With r2SCAN0, we obtain for Tl<sub>3</sub>AsS<sub>4</sub> fangite a computed band gap of 3.44 eV. When Tl3AsS4 (Pnma) is measured, the band gap is 1.8 eV.
With QSGW, we obtain for CsB<sub>3</sub>O<sub>5</sub> (P2<sub>1</sub>2<sub>1</sub>2<sub>1</sub>) (r2SCAN-optimized structure) a computed band gap of 10.54 eV. Experimentally, CsB3O5 (P212121) has an optical gap of 7.42 eV (absorption edge).
Calculations on KSi<sub>2</sub>P<sub>3</sub> (C2/c) (r2SCAN-optimized structure) with PBE0 yield a computed band gap of 2.37 eV.
With QSGW with the vertex, we obtain for Na<sub>2</sub>CdGe<sub>2</sub>S<sub>6</sub> (Cc) (r2SCAN-optimized structure) a computed band gap of 4.35 eV.
With r2SCAN, we obtain for klockmannite CuSe (P6<sub>3</sub>/mmc) a computed band gap of 0.00 eV.
Calculations on Ba<sub>9</sub>SrTi<sub>10</sub>O<sub>30</sub> (P4) with B3LYP yield a computed band gap of 3.66 eV.
Calculations on cotunnite-type SnCl2 (Pnma) with vdW-DF3-opt2 yield a computed band gap of 3.04 eV. Measurements on SnCl2 (Pnma) find a band gap of 3.9 eV.
Calculations on BaPd(IO<sub>3</sub>)<sub>4</sub> (P1) (r2SCAN-optimized structure) with G0W0@r2SCAN yield a computed band gap of 4.13 eV. Experiment gives BaPd(IO3)4 (P1) a band gap of 1.97 eV (UV-vis diffuse reflectance).
Calculations on SrCd2Sb2 (P-3m1) with HSE06 yield a computed band gap of 0.61 eV.
With DD-r2SCANH with spin-orbit coupling, we obtain for Ga2Sn2S5 (Pna21) (on the r2SCAN structure) a computed band gap of 2.55 eV. When Ga2Sn2S5 (orthorhombic) is measured, the band gap is 2.02 eV.
Calculations on SmBiW2O9 (Pnma) (on the r2SCAN structure) with PBE0 (remark: 4f levels left out) yield a computed band gap of 5.12 eV.
With HSEsol, we obtain for NaCl-type LaN a computed band gap of 0.54 eV.